| crystal | symmetry | system | functional | remark | result | expt. |
|---|---|---|---|---|---|---|
| tetragonal intermetallic MnPd₅Bi | P4/mmm, tetragonal | 120° magnetic spiral | optB86b-vdW | - | net spin moment 0.00 Bohr magnetons per atom | - |
| rhombohedral platinum silver fluoride (PtAgF₆) | R3̄, rhombohedral | at 8 GPa | PET-MAD-S 1.6 (machine-learned potential) | - | mean atomic volume 11.9 Å³ per atom | - |
| cubic cesium titanium iodide (Cs₂TiI₆) | Fm3̄m, cubic | - | DFT (r2SCAN) | - | mass density 4.528 g/cm^3; mean nearest-neighbor separation 3.069 Å; unit-cell edge length a 11.64 Å; mean bond length between the Ti site and its 6 nearest neighbours 2.769 Å | a = 11.5 Å |
| tetragonal silver rhenium oxide (AgReO₄) | I4₁cd, tetragonal | - | PBE0 | doubtful: the cell isn't fully relaxed | bulk modulus 22 GPa | AgReO4 (I41/a): bulk modulus = 31 GPa |